PBEsol gives the IrB3(11-20) surface (P-6m2, #187) (4.4 Å slab) a surface energy of 2.3 J/m².
rVV10 predicts that a Te atom occupying a Zn lattice site in LiNbO3-type zinc metagermanate (R3c, #161) (on 1 of 8 sublattice sites) (remark: doubtful: it includes the strain energy of another functional's geometry) has a substitution energy of 3.9 eV.
HSE06 gives the L10 VIr(101) surface (P4/mmm, #123) (13.1 Å slab) a theoretical band gap of 0.0 eV.
TM predicts that MgSc2B6 (P6/mmm) has an energy of formation of -0.6 eV per atom.
r²SCAN predicts that BaMg2Si2 (I4/mmm) has a lattice constant a of 4.655 Å and a lattice constant c of 11.01 Å. When BaMg2Si2 (I4/mmm) is measured, a = 4.65, c = 11.09 Å (diffraction).
r²SCAN gives MnBe5Te6 (Cm, #8) a bulk modulus of 55 GPa.
r²SCAN gives K2AuIBr4 (C2/m, #12) an energy of formation of -1.2 eV per atom.
PBEsol gives a (11-20) thin film of CaPtAl2 (film thickness ~9 Å, plane indexed on the ordered lattice, Ga replacing the outermost Al atoms) a mean distance to the nearest neighbour of 2.599 Å, a height between the outermost atoms of 6.767 Å and a distance from a replaced site to the nearest atom of the rest of the film of 2.504 Å.
r²SCAN predicts that a Sc atom occupying a Zn lattice site in ilmenite-type zinc metastannate (R-3, #148) (on 1 of 8 sublattice sites) has a theoretical widest gap near the Fermi level of 2.218 eV and a theoretical gap between filled and empty levels of 0.000 eV. In experiments on undoped ZnSnO3 (R-3), the band gap is 3.7 eV (powder, optical absorption).
PET-OMat-S (machine-learned potential) gives the neutral Rh vacancy in RhAu2Bi4 (C2/m, #12) (vs. pure elements, 28 atoms/cell) a defect formation energy of 0.4 eV.
PBEsol+DMFT gives MnPd2Al4 (C2/m) a largest lasting moment of a d shell in the paramagnet of 2.622 μB and a largest instantaneous moment of a d shell of 2.992 μB.
HSE06 predicts that neutral P on the Zn site in Pd5ZnP (P4/mmm, #123) (vs. pure elements, 28 atoms/cell) (remark: doubtful: it includes the strain energy of another functional's geometry) has a defect formation energy of 0.5 eV.
HISS predicts that Ta4GaAlC2 (P-6m2, #187) has a theoretical band gap of 0.0 eV.
TM predicts that the Ca3Mg3In2(10-10) surface (P-62m, #189) (13.9 Å slab) has a work function of 3.2 eV.
r²SCAN predicts that a Pb atom occupying a Sn lattice site in Cd2SnSiAs4 (I-4, #82) (on 1 of 4 sublattice sites) has a lattice constant a of 6.040 Å, a lattice constant c of 11.54 Å, a mean distance from the doped site to its 4 nearest neighbours of 2.707 Å and a change in volume per atom of 0.732 %.
PBEsol gives the (110) surface of MoPt8 (I4/mmm) (11.8 Å film) a surface energy of 2.0 J/m².
LDA gives the Ca2PbBr6(10-10) surface (P-31m, #162) (18.9 Å slab) an electron affinity of 3.2 eV.
HSE06 gives the LaCu2Zn4(101) surface (I4/mmm, #139) (8.0 Å slab) a theoretical band gap of 0.0 eV.
r²SCAN predicts that Y4Si3 (I-43d, #220) (remark: doubtful: the average over energy may be far from the value at the Fermi level itself, and can even change the other way) has a density of states within about 0.4 eV of the Fermi level of 0.388 states/eV per atom.
PBEsol predicts that Sn2AsTe (R-3m) has a density of states within about 0.2 eV of the Fermi level of 0.578 states/eV per atom, a mean Fermi velocity of 7.230 10⁵ m/s, a shear modulus (Hill average) of 14.31 GPa, a Young's modulus (Hill average) of 39.71 GPa, an elastic constant C11 of 76.39 GPa and an elastic constant C12 of 46.68 GPa.
r²SCAN predicts that Co3B (tricobalt boride) (Pnma, #62) has a net moment of 1.0 μB per atom. In experiments on it, the net moment is 0.825 μB/atom (at a low temperature, on a bulk sample).
SG4 gives Pt substituting for Ni in Ni2In3 (P-3m1) (1 in 12) a density of states within about 0.4 eV of the Fermi level of 0.344 states/eV per atom.
optPBE-vdW predicts that a neutral Y-on-Ba antisite in BaYAgSSe2 (Cmcm) (36-atom cell, from the pure elements) (remark: doubtful: it includes the strain energy of another functional's geometry) has a defect formation energy of 2.1 eV.
SCAN predicts that a two-dimensional structure of SrO4Cl2 has an ionization potential of 5.0 eV.